Simulation summary

When Li$_{2}$GeAt$_{4}$ [C2/m] is calculated with HSE06 hybrid DFT, the calculated minimum direct band gap is 2.11 eV, the calculated E$_{g}$ (with SOC) is 1.42 eV and the calculated smallest direct gap including spin–orbit coupling (SOC) is 1.42 eV.
We ran HSE06 hybrid DFT on RbBiF$_{6}$ (rubidium bismuth fluoride) [R$\bar{3}$] and found that its calculated minimum direct band gap is 5.43 eV, its calculated E$_{g}$ (with SOC) is 5.35 eV and its calculated smallest direct gap including spin–orbit coupling (SOC) is 5.47 eV.
We ran r2SCAN+rVV10 on C$_{18}$H$_{10}$O$_{4}$ [P$\bar{1}$] and found that its calculated minimum direct band gap is 1.61 eV.
When C$_{6}$H$_{14}$O$_{6}$ [P2$_{1}$] is calculated with HSE06 hybrid DFT, the calculated minimum direct band gap is 7.28 eV and the calculated E$_{g}$ (with SOC) is 7.11 eV.
When nickelbischofite (NiCl$_{2}$·6H$_{2}$O) is calculated with HSE06 hybrid DFT, the calculated minimum direct band gap is 5.47 eV.
We ran HSE06 hybrid DFT on SrYF$_{5}$ (strontium yttrium fluoride) [C2/c] and found that its calculated minimum direct band gap is 9.49 eV and its calculated E$_{g}$ (with SOC) is 9.49 eV.
We ran HSE06 hybrid DFT on Na4HgP2 [R-3m] and found that its calculated minimum direct band gap is 1.82 eV, its calculated E$_{g}$ (with SOC) is 1.54 eV and its calculated smallest direct gap including spin–orbit coupling (SOC) is 1.81 eV.
We ran GW (G₀W₀@r2SCAN) on MoSeS [P-3m1] and found that its calculated minimum direct band gap is 1.90 eV, its Z$_{VBM}$ is 0.74, its quasiparticle renormalization factor Z at the CBM is 0.75, its calculated E$_{g}$ (with SOC) is 1.21 eV and its calculated smallest direct gap including spin–orbit coupling (SOC) is 1.81 eV. As measured, MoSeS (P3m1) has an optical gap of 1.78 eV (film, 1 layer, 0 K, photoluminescence of the neutral exciton).